Computed values

At the PBE0@PBE level, the (110) surface plane of ordered Mg0.5Cd0.5Te [I-42d] (film thickness 11.4 Å) shows a calculated electronic band gap of 3.33 eV. According to r²SCAN+rVV10, a film, in (11-20) orientation, of BAlN2 (ca. 9 Å thick, in the ordered crystal's own setting) has a calculated electronic band gap of 3.09 eV. At the HSE06@PBE level, ordered WSe1.5Te0.5 [C2/m] shows a calculated electronic band gap of 1.15 eV. According to PBE0@PBE, the (11-20) surface plane of Al2O3 (aluminum oxide) [R-3] (film thickness 7.2 Å) has a calculated electronic band gap of 6.11 eV. When bulk Al2O3 (α, R-3c) is measured, the band gap is 8.7 eV (single crystal). According to PBE+D3(BJ), ordered Cd0.75Zn0.25Cl2 [C2/m] has a calculated electronic band gap of 3.51 eV. According to HSE06, La4AgAuCu2Se8 [P2] has a calculated electronic band gap of 1.74 eV. At the PBE0 level, ordered Si0.5Ge0.5 [P-6m2] shows a calculated electronic band gap of 1.63 eV. As measured, Si0.5Ge0.5 (alloy, amorphous) has an optical gap of 1.43 eV (film, hydrogenated a-Si,Ge:H, about 50 at.% Ge, magnetron sputtered, Tauc plot). At the PBE level, a film, in (100) orientation, of intermetallic TiAl4 (parent-cubic {210} orientation, with a thickness of about 11 Å) shows a calculated electronic band gap of 0.00 eV. At the LDA (VWN) level, a sheet of In2TeSe [R3m] (2 layers) shows a calculated electronic band gap of 0.67 eV. According to optB88-vdW, a sheet of WMoSe4 [Pmmn] (1 layer) has a calculated electronic band gap of 1.54 eV. As measured, Mo0.5W0.5Se2 (monolayer, P63/mmc) has an optical gap of 1.65 eV (monolayer, 12 K, photoluminescence). According to LDA, a free-standing 2D crystal of Ga3Se2S has a calculated electronic band gap of 2.34 eV. According to r²SCAN, the (10-10) surface plane of ordered CsMg0.5Cd0.5Br3 [P-3m1] (film thickness 13.1 Å) has a calculated electronic band gap of 4.05 eV.